Calculated properties

reedmergnerite (NaSi3BO8) by DFT-LDA → C33 118 GPa, C44 56.9 GPa, C66 37.9 GPa
orthorhombic MoO3 by r²SCANh → lattice parameter a 14.461 Å, unit cell dimension b 3.663 Å, unit-cell edge length c 3.915 Å [observed: a = 13.856, b = 3.698, c = 3.962 Å (diffraction, on the paper's own axes)]
B2 RuSc in Pm-3m, cubic by hybrid DFT (HSE06) → heat of formation -0.67 eV atom⁻¹ [observed: formation enthalpy = -89 kJ/mol (powder, direct synthesis calorimetry)]
WNa3O4Cl in P4/nmm, tetragonal by r²SCAN0 → lattice parameter a 7.431 Å, unit-cell edge length c 5.293 Å [observed: a = 7.518, c = 5.36 Å (293 K, diffraction)]
ThSi2 in P6/mmm by revTPSS → lattice parameter a 4.094 Å, unit-cell edge length c 4.128 Å [observed: a = 4.136, c = 4.126 Å (AlB2 type, low-temperature form)]
bismuthinite (Bi2S3) in Pnma by revPBE (remark: it relaxed far from the starting structure; of the electrons alone, at long wavelengths) → optical refractive index 2.67, birefringence 1.26
spinel Cr2CdSe4 in Fd-3m, cubic, r²SCAN-relaxed geometry by hybrid DFT (HSE06) → calculated band gap 1.26 eV [observed: band gap = 1.16 eV (20 K)]
tetragonal CsO2 in I4/mmm, tetragonal by r²SCAN+D3 → atomic volume 23.6 Å^3/atom [observed: volume = 24.55 Å³/atom (diffraction)]
orthorhombic perovskite ZrCaO3 by r²SCAN+D3 → C33 272 GPa, C44 85.3 GPa, C66 97.9 GPa
M-type hexaferrite Fe12PbO19 by B3LYP → net magnetization 0.62 μB/atom [observed: saturation moment per atom = 0.613 μB (magnetoplumbite, low temperature)]
blue bronze Mo10K3O30 by r²SCAN+D3 → heat of formation -2.16 eV atom⁻¹
K3B6O10Br in R3m, rhombohedral by RPBE → heat of formation -2.23 eV atom⁻¹
Y3Fe5O12 (yttrium iron oxide) in Ia-3d, cubic by DFT (r2SCAN) → G_iso 75.3 GPa, isotropic Young's modulus 196 GPa, Poisson coefficient ν in the isotropic approximation 0.302, C11 267 GPa, C12 114 GPa, C13 114 GPa [observed: shear modulus = 77.4 GPa (garnet, 298 K, Hill average of single-crystal stiffnesses), Young's modulus = 200.6 GPa (garnet, 298 K, Hill average of single-crystal stiffnesses), Poisson's ratio = 0.292 (garnet, 296 K, Hill average of single-crystal stiffnesses), C11 = 268 GPa (298 K, ultrasonic velocities), C12 = 110.6 GPa (298 K, ultrasonic velocities)]
Fe2BP3O12 in P63/m, hexagonal by DFT (r2SCAN) → lattice parameter a 8.042 Å, unit-cell edge length c 7.435 Å [observed: a = 8.031, c = 7.409 Å (hexagonal)]
tetragonal CsAuCl3 perovskite in I4/mmm, on the r2SCAN+rVV10 structure by LC-ωPBE → calculated band gap 5.13 eV
CsH2PO4 in P21/m by PBE0 → atomic volume 15.0 Å^3/atom [observed: volume = 14.67 Å³/atom (diffraction)]